Crystal; Symmetry; Case; Method; Remark; Result; experiment
Mn3SnC; Pm-3m, cubic; -; PW91; -; "mean density of states in a window of roughly ±0.2 eV centred on E_F 0.797 states/eV per atom; spin polarisation in the vicinity of the Fermi level -36.58 %; maximum site-projected spin moment 1.062 μB"; ordered moment 2.3 μB (cubic antiperovskite, for Mn, 6 K, neutron powder diffraction)
As; Cmce, orthorhombic; -; r2SCAN+D3(BJ); -; mean density of states in a window of roughly ±0.2 eV centred on E_F 0.051 states/eV per atom; -
ZrMoS4; P-6m2, hexagonal; -; PBE+D3(BJ); -; "lattice constant a 3.336 Å; cell length c 12.02 Å; crystal density 4.520 g/cm³; average nearest-neighbor distance 2.484 Å"; -
B3 ZnO; -; -; r2SCAN+D3(BJ)+SOC; -; theoretical min. direct gap 1.113 eV; band gap 3.27 eV (zinc blende)
CdMnSe2; R-3m, rhombohedral; uniaxial [0001] strain of +1.5%, laterally clamped; PBE; -; "mean density of states in a window of roughly ±0.4 eV centred on E_F 0.151 states/eV per atom; maximum site-projected spin moment 4.262 μB; strain-induced change in total energy 1.566 meV/atom; uniaxial stress (+ tensile, − compressive) 1.532 GPa"; -
HfZrTi2Si4; Pm; -; PBE; doubtful: it includes the strain energy of another functional's geometry; enthalpy of formation -0.81 eV atom⁻¹; -
CaCO3; Pnma, orthorhombic; -0.8% biaxial strain parallel to (001); r²SCAN; -; "maximum distance from C to its first-shell neighbors 1.294 Å; ε_⊥ (normal to the (001) plane) 1.273 %"; -
LaInN2; P4/mmm, tetragonal; at 3 GPa; PET-OMat-S (machine-learned potential); -; cell volume per atom 16.0 Å³ per atom; -
beta-quartz SiO2; -; -; LDA; doubtful: it includes the strain energy of another functional's geometry; enthalpy of formation -3.02 eV atom⁻¹; SiO2 (alpha quartz, P3121): formation enthalpy -910.7 kJ/mol (single crystal, 298.15 K)
CsCl-type AuZn; -; -; PET-OMat-S (machine-learned potential); -; cell volume per atom 16.2 Å³ per atom; volume 16.23 Å³/atom (diffraction)
Mo3WS8; Imm2, orthorhombic; -; GFN1-xTB (tight binding); doubtful: it relaxed to a cell whose proportions differ from the given one's by over 8%; bulk modulus B 56 GPa; -
WMoSe2Te2; Cm, monoclinic; under uniaxial strain of -2.4% in the [010] direction; LDA; doubtful; m_h* (harmonic average over directions) 1.798 m0; -
D022 TiAl3; I4/mmm; -1.5% biaxial strain in the (001) plane; MACE-MPA-0 (machine-learned potential); -; cell volume per atom 15.2 Å³ per atom; -
YAg3; Fm-3m, cubic; -; WC; -; enthalpy of formation -0.25 eV atom⁻¹; -
BaLaCr2O6; Pmn21; -; PBE+U; -; maximum site-projected spin moment 2.590 μB; -
CsBaClBr2; P4/mmm, tetragonal; -; PBE; -; bulk modulus B 15 GPa; -